Calculated properties

* Co3Cu3Sn2 (space group Amm2), -3% biaxial strain in the (001) plane: GGA-PBEsol atomic volume 12.6 Å^3/atom
* Ag$_{5}$PdSn$_{2}$ (space group Pmm2): r²SCAN atomic volume 18.2 Å^3/atom
* rock-salt NbC (space group Fm-3m): optB88-vdW (remark: without LO-TO splitting) highest phonon wavenumber at q = 0 (without LO–TO splitting) 508 1/cm [measured: zone-centre TO phonon = 567 cm⁻¹ (zone-centre optical mode, TO and LO not distinguished)]
* sulvanite Cu$_{3}$NbS$_{4}$ (space group P$\bar{4}$3m), uniaxial [001] strain of +1%: r²SCAN lowest q = 0 optical phonon frequency ν$_{opt}$ (minus sign if imaginary) 75.98 1/cm
* Ti$_{2}$Sn (space group P6$_{3}$/mmc), pressurized to 10 GPa: PET-OMat-S (machine-learned potential) atomic volume 17.1 Å^3/atom [measured: Ti2Sn (P63/mmc) at ambient pressure: volume = 17.81 Å³/atom (diffraction)]
* famatinite-type Cu$_{3}$AsSe$_{4}$, uniaxial [001] strain of +0.75%: GGA-PBEsol atomic volume 21.1 Å^3/atom
* beta-GaSe (space group P63/mmc): PBE+D3(BJ) atomic volume 24.6 Å^3/atom [measured: volume = 24.13 Å³/atom (diffraction)]
* AlB$_{3}$Sb$_{4}$ (space group Pmm2), pressurized to 1 GPa: PBE+D3(BJ) atomic volume 21.1 Å^3/atom
* NiFe (space group I4$_{1}$/amd): GGA-PBE magnetic moment 1.66 μB/atom [measured: NiFe (alloy, Fm-3m): saturation moment per atom = 1.64 μB (magnetic induction)]
* CrB-type YbSi: r²SCAN lowest q = 0 optical phonon frequency ν$_{opt}$ (minus sign if imaginary) 92.36 1/cm
* MnFe2CoGe2 (space group P3m1): MACE-MPA-0 (machine-learned potential) lowest q = 0 optical phonon frequency ν$_{opt}$ (minus sign if imaginary) 123.5 1/cm
* TiGeO$_{4}$ (space group P$\bar{4}$2$_{1}$m): LDA electron effective mass m* 1.34 m₀
* CuAu-I Al$_{0.5}$Ga$_{0.5}$As: LDA calculated E$_{g}$^dir 1.113 eV
* MgCu$_{3}$S$_{4}$ (space group P4mm), pressurized to 16 GPa: GGA-PBE cell parameter a 6.127 Å, cell length c 3.125 Å, mass density 4.858 g/cm^3, average nearest-neighbor distance 2.293 Å, d$_{min}$(S–first shell) 2.245 Å, longest S–X distance (X = first-shell neighbor) 2.264 Å
* Ni2GeSi (space group P21/m): GGA-PBEsol ΔH$_{f}$ -0.48 eV/atom
* cubic Cs2NaAlCl6 (space group Fm-3m, No. 225): HSE calculated band gap E$_{g}$ 5.60 eV